[r2SCAN] MgTiPtCu (space group F-43m): theoretical VBM–CBM gap = 0.00 eV
[HISS] AuRhS2 (space group R-3m): theoretical VBM–CBM gap = 2.16 eV
[HISS+SOC] Pd4Au3Al (space group I4/mmm), keeping the Pd4Zn3Al lattice: theoretical VBM–CBM gap = 0.00 eV
[HSE06] SrAu2In (space group R-3m): theoretical VBM–CBM gap = 0.00 eV
[HSE06] ordered SnSe0.25S0.75 (space group Cm): theoretical VBM–CBM gap = 0.68 eV [expt.: SnSe0.25S0.75 (alloy, orthorhombic, Pnma): smallest direct gap = 1.2 eV (film, UV-Vis transmission)]
[HSE06] Li2TaNb5O16 (space group P1): theoretical VBM–CBM gap = 4.41 eV
[HSE06] AgCd2AlTe4 (space group I-42m), under 4.5 GPa: theoretical VBM–CBM gap = 2.09 eV
[PBEsol] ordered Si0.5Ge0.5 (space group P-6m2), under 1.5 GPa: theoretical VBM–CBM gap = 0.25 eV [expt.: Si0.5Ge0.5 (alloy, amorphous): optical gap = 1.43 eV (film, hydrogenated a-Si,Ge:H, about 50 at.% Ge, magnetron sputtered, Tauc plot)]
[HSEsol] ZnLa2 (space group Cmcm): theoretical VBM–CBM gap = 0.00 eV
[HSE06] Sr2PtAl (space group R3m), [11-20] axis strained uniaxially by +1%: theoretical VBM–CBM gap = 0.00 eV
[HSE06] Au2AgNiIn2 (space group C2): theoretical VBM–CBM gap = 0.00 eV
[DD-PBE0] Mg2CdTeSe2 (space group Cc): theoretical VBM–CBM gap = 2.90 eV
[HSE06] Rb2NaAlF6 (space group P-3m1): theoretical VBM–CBM gap = 8.13 eV
[LDA] chalcopyrite ZnSnN2 (space group I-42d), at 7.5 GPa: theoretical VBM–CBM gap = 0.40 eV
[PBEsol] CaCo3SnGe (space group P-6m2), keeping the CaRh3SnGe lattice: theoretical VBM–CBM gap = 0.00 eV
[DD-RSH-CAM] TlIn3Br4 (space group Cmmm): theoretical VBM–CBM gap = 2.09 eV
[optB86b-vdW] BaBrI (space group P4/nmm): theoretical VBM–CBM gap = 3.48 eV [expt.: BaBrI (Pnma): band gap = 5.58 eV (measured exciton peak)]
[r2SCAN] chalcostibite CuSbS2 (space group Pnma), [100] axis strained uniaxially by +3%: theoretical VBM–CBM gap = 0.93 eV [expt.: CuSbS2 (Pnma): optical gap = 1.5 eV (surface oxidised to antimony oxide, optical measurements)]
[WC] B3PAsSb (space group Imm2), under 6 GPa: theoretical VBM–CBM gap = 0.43 eV
[WC] Rh7Sn (space group Fm-3m): theoretical VBM–CBM gap = 0.00 eV
[HISS] HfGa2 (space group P6/mmm): theoretical VBM–CBM gap = 0.00 eV
[LDA] MoCl6 (space group R-3), under 8 GPa: theoretical VBM–CBM gap = 0.33 eV
[r2SCAN] Cs5H3F2 (space group C2/m), (001) in-plane biaxial strain of -1.2%: theoretical VBM–CBM gap = 3.25 eV
[HSE06] WTaAl2 (space group Cmmm): theoretical VBM–CBM gap = 0.00 eV